DFT results

According to SevenNet-0 (machine-learned potential), the (11-20) facet of rhombohedral Ga2 Se1 Y2 in R-3m, rhombohedral (4.1 Å thick film) has a surface energy of 0.87 J/m².
At the MGGAC level, rhombohedral Ag2 Br6 Cr1 in R-3, rhombohedral shows a net moment of 0.22 μB per atom.
At the PBEsol level, Mg2YGa4 in C2/c shows an elastic Debye temperature of 292.1 K.
According to PBEsol, the (010) facet of monoclinic As2 Ba2 Pt1 in C2/m, monoclinic (4.3 Å thick film) has an electron affinity of 2.32 eV.
At the r2SCAN+D3(BJ)-ATM level, the (100) facet of tetragonal K1 P2 Rh2 in I4/mmm, tetragonal (5.8 Å thick film) shows a work function of 4.14 eV.
According to LDA, beta-Li3TaO4 in C2/c has a calculated widest gap near the Fermi level of 4.564 eV and a calculated gap between filled and empty levels of 4.564 eV. Experimentally, Li3TaO4 (C2/c) has a smallest direct gap of 4.85 eV (diffuse reflectance).
At the PBEsol level, orthorhombic Fe6 Ge2 Mn3 Si1 in Immm, orthorhombic shows a bulk modulus of 250 GPa.
According to OFR2, cubic Os1 Sb1 Ta1 in F-43m, cubic has a hole mass (harmonic mean over directions) of 0.559 m_e.
According to PBEsol, a (100) slab of Sn1 Te5 (ca. 11 Å thick, outermost tellurium exchanged for sulfur) has a mean distance to the nearest neighbour of 2.709 Å, a height between the outermost atoms of 7.714 Å and a distance from a replaced site to the nearest atom of the rest of the film of 2.547 Å.
According to SG4, tetragonal Cu2 Hf3 Ru1 in P4/mmm, tetragonal has a density of states within about 0.4 eV of the Fermi level of 0.830 states/eV per atom.
According to PBEsol, a (11-20) slab of Al1 In1 Sc1 (≈14-Å-thick layer) has a density of states within about 0.2 eV of the Fermi level of 0.515 states/eV per atom.
At the LDA level, Ta incorporated on the Sc sublattice (Ta_{Sc}) in tetragonal Mo1 Sc2 Si2 in P4/mbm, tetragonal (site fraction 1/12) (remark: doubtful: it includes the strain energy of another functional's geometry) shows a substitution energy of 0.15 eV.